Simulation summary

Formula, Space group, Case, Method, Remark, Result, expt.
tetragonal LiFeP, P4/nmm, "S_P defect, site fraction 1/8", DFT-PBEsol, -, density of states within about 0.4 eV of the Fermi level 0.466 states/eV per atom, -
D019 Ti3Sn (0001), -, t_film = 4.7 Å, DFT-PBE, -, density of states within about 0.2 eV of the Fermi level 1.997 states/eV per atom, -
TiO2, Pnma, -, DFT-r2SCAN, doubtful: it includes the strain energy of another functional's geometry, formation energy -3.27 eV per atom, TiO2 (phase not stated): formation enthalpy -909 kJ/mol (298 K)
CsB3H3, Fm-3m, -, DFT-PBEsol, -, density 2.667 g/cm³; mean distance to the nearest neighbour 1.519 Å; lattice constant a 9.430 Å; mean distance from Cs to its 24 nearest neighbours 3.429 Å, a = 9.564 Å (diffraction)
LiBiCl2Br2, Cmmm, -, PBEsol+D3(BJ), -, volume 27.5 Å³ per atom, -
orthorhombic MoReS2Te2, Imm2, "neutral S_Mo defect, 24-atom host supercell, chemical potentials taken from the elemental phases", r2SCAN+SOC, doubtful: it includes the strain energy of another functional's geometry, formation energy 3.41 eV, -
GaS, R3m, "sheet, 4 layers", PET-OMAD-S+D3(BJ) (machine-learned potential), -, cleavage energy 0.47 J/m², -
hexagonal ordered Hf0.5Zr0.5, P-6m2, "neutral V_Hf defect, 36-atom supercell", DFT-PBEsol, -, density of states within about 0.4 eV of the Fermi level 1.012 states/eV per atom, -
rhombohedral ordered ScIn0.5Ga0.5O3, R3, -, SevenNet-l3i5 (machine-learned potential), -, volume 11.8 Å³ per atom, -
HfO2, P42/nmc, -, PET-OMAD-S+D3(BJ) (machine-learned potential), -, volume 10.7 Å³ per atom, HfO2 (P21/c): volume 11.53 Å³/atom (diffraction)
rhombohedral Na4HgP2, R-3m, "Sn_P defect, site fraction 1/8", DFT-r2SCAN, -, lattice constant a 5.012 Å; lattice constant c 25.97 Å; mean distance from the doped site to its nearest neighbour 2.655 Å; change in volume per atom 3.656 %, -
orthorhombic TaNbCS (010), Imm2, t_film = 9.5 Å, DFT-PBEsol, -, density of states within about 0.2 eV of the Fermi level 0.531 states/eV per atom, -